Simulation summary

Calculations on Ag₂B₂SSeTe₂ (C2, #5) with TPSSh yield a theoretical band gap of 1.43 eV.
With SG4, we obtain for B₂NbV (Pmc2₁, #26) a formation energy of -0.86 eV per atom.
Calculations on F₄HLi₅ (R-3m, #166) (under biaxial strain of +3% in the (0001) plane) with HSE06 hybrid DFT yield a theoretical min. direct gap of 6.956 eV.
Experiment gives CoTi2 (Fd-3m) a band gap of 0 eV (a metal, no gap). Calculations on CoTi₂ (I4/mmm, #139) with HSE06 hybrid DFT yield a theoretical band gap of 0.00 eV.
With DFT (PBEsol), we obtain for Au₂RuZr (P4/mmm, #123) a formation energy of -0.43 eV per atom.
With HSE06+D3, we obtain for MgGeO3 (P21/m) a shortest O–neighbor distance in the first coordination shell of 1.716 Å and a longest O–neighbour distance in the first coordination sphere of 1.775 Å.
Calculations on CuV₃ (Cmmm, #65) (under 5 GPa) with DFT (PBEsol) yield a lowest Γ-point phonon frequency excluding acoustic modes (imaginary reported as negative) of 98.57 cm⁻¹.
With PBEsol+DMFT, we obtain for Z phase (CrNNb) (uniaxial strain ε = +2% along [001]) a largest long-lived d-shell local moment in the paramagnetic state of 0.096 μB, a largest instantaneous d-shell magnetic moment of 1.922 μB and a quasi-particle mass in units of the bare band mass of 1.227.
Calculations on Au2AgCoIn2 (P-4m2) with HSE06 hybrid DFT (remark: not the ground state) yield a theoretical band gap of 0.00 eV.
With HISS+SOC, we obtain for Zr3ScCd4 (I4mm) a theoretical band gap of 0.00 eV.
Calculations on Cr₃FeMo₂ (R-3m, #166) with r2SCAN meta-GGA yield a density of states within about 0.2 eV of the Fermi energy of 1.352 states/eV per atom.
With LDA+U, we obtain for Bi₂CoO₆ (P-31m, #162) a net spin moment of 0.34 μB per atom.
Calculations on BaFLiS (P4/nmm, #129) with r2SCAN meta-GGA yield an electron effective mass m* of 0.71 m_0.
Calculations on AgHgI₅Zn (P1, #1) with DFT (PBEsol) yield an average volume per atom of 39.7 Å^3/atom.
With PBEsol+SOC, we obtain for Cu₂RhTa (I4/mmm, #139) a density of states within about 0.2 eV of the Fermi energy of 0.630 states/eV per atom and a Fermi velocity averaged over the Fermi surface of 3.566 10⁵ m/s.
With SevenNet-0 (machine-learned potential), we obtain for Ba3As3P3N8O6 (P1) an isotropic aggregate V_S of 2.782 km/s and an elastic-constant Debye temperature T_D of 377.1 K.